Simulation summary

## ordered AlP0.5As0.5 in P-4m2, no. 115, P-4m2 order with 22% unlike pairs
PBEsol results
lattice constant a: 3.944 Å
lattice constant c: 16.72 Å
density: 3.062 g/cm³
mean distance to the nearest neighbour: 2.410 Å

## NaTi4BiO8 in R3m, no. 160
PBE results
density of states within about 0.4 eV of the Fermi level: 0.386 states/eV per atom
spin polarisation near the Fermi level: 16.24 %
largest spin moment on one atom: 0.514 μB

## HgMgSeTe in R3m, no. 160
PBE results
remark: doubtful: the gap is so narrow that the bands may be crossed or inverted
calculated smallest direct gap: 0.019 eV

## naquite (iron monosilicide)
SevenNet-0 (machine-learned potential) results
remark: without LO-TO splitting
top optical phonon: 398 cm⁻¹
experiment: highest zone-centre phonon 466 cm⁻¹ (cubic, single crystal, 20 K, infrared reflectivity with Kramers-Kronig analysis)

## ordered Ba0.75Ca0.25Br2 in Pm-3m, no. 221
PBE results
elastic constant C44: 2.90 GPa
Poisson's ratio (Hill average): 0.383
longitudinal speed of sound in a polycrystal: 2.914 km/s
transverse speed of sound in a polycrystal: 1.270 km/s
elastic Debye temperature: 128.2 K

## W2MoS6, two-dimensional (2D) nanosheet
PBE results
electron affinity: 3.89 eV

## WMoSe4, sheet, on the lattice of WMoS4
PBEsol results
electron affinity: 3.75 eV

## ZrPt3Si4 in Pm, no. 6
PBEsol results
energy of formation: -0.63 eV per atom